Q: What does HLE17 give for Ga2Al2P3Sb in R3m (+2.25% shear strain between [0001] and [1-100])?
A: The theoretical bandgap is 0.40 eV.

Q: What does rVV10 give for TiPt2Se4Te2 in P-3m1, no. 164 (uniaxially strained by -2% along [11-20])?
A: The lowest optical-branch frequency at the BZ center (negative for an imaginary mode) is 24.83 cm⁻¹.

Q: What does PBEsol+D3 give for MgCdHgTe3 in P3m1, no. 156?
A: The conduction-band effective mass is 0.05 m_e.

Task: estimate the MACE-MPA-0 (machine-learned potential) result for GeZr2TiO8 in Cmm2, no. 35.
Answer: mean atomic volume 11.7 Å³ per atom

Q: What does vdW-DF2 give for TiRhCuSn in F-43m, no. 216?
A: The theoretical bandgap is 0.00 eV.

Task: estimate the optB86b-vdW result for NiAs-type CrTe.
Answer: mean atomic volume 22.1 Å³ per atom
When it is measured, the volume is 21.31 Å³/atom (diffraction).

Q: What does evGW@r2SCAN give for AlInP2 in Pmn21?
A: The theoretical bandgap is 2.47 eV.
In the lab, In0.5Al0.5P (zincblende random alloy, F-43m) shows a smallest direct gap of 2.6 eV (film, low-temperature optical absorption).

Q: What does DFT-r2SCAN give for Ba2SrO3 in Immm, no. 71 (uniaxially strained by +1.5% along [010])?
A: The mean atomic volume is 20.0 Å³ per atom.

Task: estimate the Vashishta (force field) result for wurtzite InP in P63mc (+1.5% uniaxial strain along [1-100]).
Answer: strain energy per atom 1.448 meV per atom and uniaxial tensile stress (negative in compression) 1.184 GPa

Task: estimate the DFT-r2SCAN result for Ti2IrNi3 in R-3m, no. 166.
Answer: DOS within ~0.2 eV of E_F 1.112 states/eV per atom, ρ × λ (directional average) 11.82 10⁻¹⁶ Ω m², basal-plane ρλ 12.67 10⁻¹⁶ Ω m² and ρλ along the c-axis 10.41 10⁻¹⁶ Ω m²

Task: estimate the PET-OMat-S (machine-learned potential) result for Cu2HgSiSTe2Se in Cm.
Answer: Hill shear modulus 19.94 GPa, Hill Young's modulus E_H 52.50 GPa, highest phonon frequency at q = 0 for the cell used in the calculation 439.9 cm⁻¹, excess enthalpy over a mechanical mixture of Cm Cu2HgSiSSe3 and Cm Cu2HgSiSTe3 12.10 meV per atom, polycrystalline Poisson's ratio ν (Hill average) 0.317 and polycrystalline longitudinal elastic wave velocity v_l 3.526 km s⁻¹

Task: estimate the DFT-PBEsol result for Nb2MoSi6 in C222.
Answer: heat of formation -0.63 eV/atom

Q: What does DFT-HSE06 give for YZn2Ge in P4/mmm (+1.6% biaxial strain in the (001) plane) (remark: without LO-TO splitting)?
A: The maximum zone-center phonon frequency (no LO-TO splitting) is 206 cm⁻¹.

Task: estimate the DFT-HSE06 result for LiYSe2 in P-3m1, no. 164.
Answer: a 3.997 Å, lattice constant c 6.704 Å, mass density 4.545 g/cm³ and ⟨d_NN⟩ 2.851 Å

Q: What does r2SCAN+D3(BJ)-ATM give for CsMg2GaSe4 in I-42m, no. 121?
A: The mean atomic volume is 28.2 Å³ per atom.

Task: estimate the DFT-PBEsol result for ordered AlP0.6Sb0.4 in R3m, no. 160 (in the unit cell of Ga5P3Sb2) (remark: without LO-TO splitting).
Answer: maximum zone-center phonon frequency (no LO-TO splitting) 448 cm⁻¹